Benchmark for BaNd2ZnO5 (I4/mcm)

Lattice constant a: expt.: 6.747 Å; 6.76 Å (tetragonal, x-ray powder Rietveld refinement) | calculated: HSE06+D3 6.69 Å; r2SCAN0 6.746 Å; PBE0 6.762 Å; r2SCAN+D3 6.747 Å; RPBE 6.887 Å; BLYP 6.909 Å; DFT (r2SCAN) 6.771 Å; B3LYP 6.847 Å; r2SCAN+rVV10 6.745 Å; hybrid DFT (HSE06) 6.762 Å; DFT (PBEsol) 6.718 Å; r2SCANh 6.76 Å; DFT (PBE) 6.816 Å; DFT (LDA) 6.653 Å
Lattice constant c: expt.: 11.546 Å (tetragonal, x-ray powder Rietveld refinement) | calculated: revPBE+D3 11.6 Å; BLYP 11.82 Å; r2SCAN+D3 11.52 Å; HSEsol 11.44 Å; DFT (PBE) 11.67 Å; HSE06+D3 11.44 Å; hybrid DFT (HSE06) 11.56 Å; DFT (r2SCAN) 11.56 Å; r2SCAN0 11.5 Å; DFT (PBEsol) 11.5 Å; DFT (LDA) 11.37 Å; revPBE 11.76 Å; PBE0 11.56 Å; RPBE 11.8 Å
Volume: expt.: 14.72 Å³/atom (diffraction) | calculated: HSEsol 14.26 Å³/atom; PBE+D3 14.71 Å³/atom; revPBE 15.41 Å³/atom; B3LYP 15.23 Å³/atom; DFT (r2SCAN) 14.72 Å³/atom; r2SCANh 14.64 Å³/atom; r2SCAN0 14.54 Å³/atom; BLYP 15.67 Å³/atom; hybrid DFT (HSE06) 14.68 Å³/atom; DFT (PBEsol) 14.41 Å³/atom; DFT (PBE) 15.06 Å³/atom; PBE0 14.68 Å³/atom; DFT (LDA) 13.98 Å³/atom; revPBE+D3 14.74 Å³/atom